First-principles data

RbYI3 (space group P63/mmc) was studied in r2SCAN+rVV10, for the best-conducting or the mean polarisation, where its photon energy at which the imaginary part of the interband dielectric function reaches 1 (highest-conductivity polarization or polarization average) equals 0.45 eV and its lowest plasmon energy for the most conductive or the average polarisation equals 1.67 eV.

CaSb2O4 (space group P42/mbc, No. 135) was studied in r2SCAN meta-GGA, where its calculated density equals 4.40 g cm⁻³ and its atomisation energy per atom equals 4.62 eV atom⁻¹.

Pb(HCO2)2 (space group P21/c, No. 14) was studied in HSE06 hybrid DFT, where its calculated minimum direct energy gap equals 5.04 eV.

Within r2SCAN+rVV10, RbCO2N6 (space group P-1, No. 2) is found to have an average volume per atom of 13.5 Å³/atom. Experimentally, RbCO2N6 (P-1) has a volume of 13.90 Å³/atom (173 K, diffraction).

Within a constant relaxation time in r2SCAN with spin-orbit coupling, AuCsTe (space group Pmma, No. 51) (temperature: 600, doping: 20) is found to have a CRTA Seebeck coefficient α at an n-type carrier density of 10²⁰ cm⁻³ and 600 K of -109 uV/K and a thermopower at 600 K for hole doping of 10²⁰ cm⁻³ within the constant scattering time approximation of 206 uV/K.

Within r2SCAN meta-GGA, InY2La (space group P4/mmm, No. 123) is found to have a net spin moment of 0.39 μ_B/atom.

ThNCl (space group P4/nmm, No. 129) was studied in r2SCAN, of the electrons alone, at long wavelengths, where its linear birefringence equals 0.182 and its RI equals 2.342.

spinel CdLu2S4 was studied in Boltzmann equation in r2SCAN, where its r2SCAN direction-averaged lattice thermal conductivity κL at room temperature equals 7.35 W/(m K).

Within r2SCAN+D4, LiGe2BrCl2 (space group P-3m1, No. 164) is found to have an electron effective mass of 0.07 mₑ.

Within r2SCAN+rVV10, TaKO3 (space group Pm-3m, No. 221) is found to have a calculated density of 7.05 g cm⁻³, an energy relative to the most stable decomposition products of -96 meV per atom and an atomisation energy per atom of 6.55 eV atom⁻¹. In experiments on TaKO3 (Pm-3m), the density is 7.012 g/cm³ (cubic perovskite).

Sn2Cs3I2Br5 (space group I4/mmm, No. 139) was studied in HSE06 hybrid DFT, where its calculated minimum direct energy gap equals 1.31 eV.

K3NaGe4 (space group Cmcm) was studied in HSE06 hybrid DFT, where its calculated minimum direct energy gap equals 1.73 eV.

Be2LiAs2 (space group P-3m1, No. 164) was studied in r2SCAN meta-GGA, where its formation energy per atom equals -0.37 eV atom⁻¹.

AlLaN2 (space group C2/c, No. 15) was studied in r2SCAN meta-GGA, where its calculated minimum direct energy gap equals 1.81 eV.

Within r2SCAN meta-GGA, layered MnLi2O3 is found to have an average volume per atom of 8.2 Å³/atom. When MnLi2O3 (C2/m) is measured, the volume is 8.24 Å³/atom (diffraction).

monoclinic KClO3 (space group P21/m, No. 11) was studied in HSE06 hybrid DFT, where its net spin moment equals 0.00 μ_B/atom.

CaCl2 (space group R-3m, No. 166) was studied in r2SCAN+rVV10, where its calculated density equals 2.25 g cm⁻³, its energy relative to the most stable decomposition products equals 27 meV per atom and its atomisation energy per atom equals 4.39 eV atom⁻¹. When CaCl2 (Pnnm) is measured, the density is 2.15 g/cm³ (given as specific gravity) and the cohesive energy is 290.7 kcal/mol.

Within G₀W₀@r2SCAN (with r2SCAN's spin-orbit coupling added), KI5O13 (space group P1) is found to have a calculated Eg^dir (G0W0+SOC) of 4.90 eV and a smallest vertical gap minus band gap by single-shot GW including spin-orbit effects of 0.11 eV.

Within r2SCAN+rVV10, AlYSi (space group Cmcm, No. 63) is found to have a net spin moment of 0.00 μ_B/atom.

Na2AlBS4 (space group C2/c) was studied in r2SCAN+rVV10 (remark: without LO-TO splitting), where its highest Γ-point phonon frequency equals 685 cm-1.

Within DD-r2SCANH with spin-orbit coupling, Zn3MgLiP3 (space group Cm, No. 8) is found to have a calculated band gap of 2.04 eV.

Within r2SCAN meta-GGA, NbLiF6 (space group R-3, No. 148) is found to have an average volume per atom of 13.3 Å³/atom.

Within r2SCAN meta-GGA, In2TlNi2 (space group P-3m1, No. 164) is found to have an average volume per atom of 18.1 Å³/atom.

Within r2SCAN meta-GGA, Ta4C3 (space group R3m, No. 160) is found to have a lowest principal value of ρe-ph at room temperature from the r2SCAN functional of 55.25 μΩ-cm.

Rh4SrP3 (space group P4/mmm, No. 123) was studied in r2SCAN meta-GGA, where its highest Γ-point phonon frequency without LO–TO splitting equals 395 cm-1, its lowest optic-mode frequency ω_opt,min equals 70 cm-1 and its frequency of Sr vibrating in phase with its periodic images equals 95 cm-1.

Within HSE06 hybrid DFT, Cs2SiAs2 (space group Ibam, No. 72) is found to have a calculated minimum direct energy gap of 2.23 eV.

CaF2 (space group Pnma, No. 62) (compare: structure) was studied in GGA-PBEsol, where its V_PBEsol equals 12.19 Å³/atom and its PBEsol formation energy equals -3.912 eV atom⁻¹. Experiment gives CaF2 (Fm-3m) a volume of 13.59 Å³/atom (298 K, diffraction) and a formation enthalpy of -1219.6 kJ/mol.

Ca4Si3O11H2 (space group Ama2, No. 40) was studied in r2SCAN meta-GGA, where its formation energy per atom equals -2.96 eV atom⁻¹.

K2TeO3 (space group P63, No. 173) was studied in r2SCAN+rVV10, where its calculated band gap equals 4.18 eV.

Hg4SbF5 (space group C2, No. 5) was studied in r2SCAN+rVV10, where its calculated density equals 9.00 g cm⁻³ and its energy relative to the most stable decomposition products equals 34 meV per atom.

Within r2SCAN+rVV10, S3O8 (space group P1, No. 1) is found to have a calculated density of 2.37 g cm⁻³ and an atomisation energy per atom of 4.01 eV atom⁻¹.

Within r2SCAN meta-GGA, calcite-type InBO3 (space group R-3c) is found to have a maximum eigenvalue of the hole effective-mass tensor of 4.34 mₑ, a hole DOS mass of 7.07 mₑ, a separation ΔE between the top valence band and the next lower band at the hole band edge of 0.58 eV and a minimum splitting between the top two valence bands near the VBM of 0.14 eV.